First-principles data

Calculations on ErSmMn₃Co₁₄ (R3m) with DFT-PBE yield an average volume per atom of 13.1 A^3/atom.
Calculations on WTi₃O₈ (C222) (ε_biax = -3% in the (010) plane) with SevenNet-l3i5 (machine-learned potential) yield an average volume per atom of 12.2 A^3/atom.
With DFT-PBEsol, we obtain for Ba₂AgSb (Fm3̄m) (ε_biax = -1.5% in the (001) plane) an average volume per atom of 33.9 A^3/atom.
Calculations on YAlN₂ (R3̄m) with PET-MAD-S 1.6 (machine-learned potential) yield an average volume per atom of 11.4 A^3/atom.
With PBE+D3(BJ), we obtain for Ga₄Te₂SeS (P3m1) (uniaxial strain ∥ [112̄0]: -0.8%) an average volume per atom of 26.4 A^3/atom.
Calculations on CoAuSn₈ (C222) with DFT-PBE yield an average volume per atom of 24.9 A^3/atom.
With DFT-PBEsol, we obtain for CrFeCoZn (F-43m) an average volume per atom of 12.0 A^3/atom.
With DFT-PBEsol, we obtain for Sr₂RuSnO₆ (Fm3̄m) an average volume per atom of 12.7 A^3/atom.
Calculations on Al₄SbAs₃ (P3m1) with GFN1-xTB (tight binding) yield an average volume per atom of 22.5 A^3/atom.
Calculations on Ge₂SiN₄ (Cc) with PET-OMat-S (machine-learned potential) yield an average volume per atom of 11.0 A^3/atom.
Calculations on In2AlGaS6 (R3) with DFT-PBEsol yield an average volume per atom of 19.7 A^3/atom.
With DFT-PBE, we obtain for ilmenite-type LiNbO3 (R-3) (+1.2% biaxial strain in the (0001) plane) an average volume per atom of 11.9 A^3/atom. Experiment gives unstrained LiNbO3 (R-3) a volume of 11.26 Å³/atom (diffraction).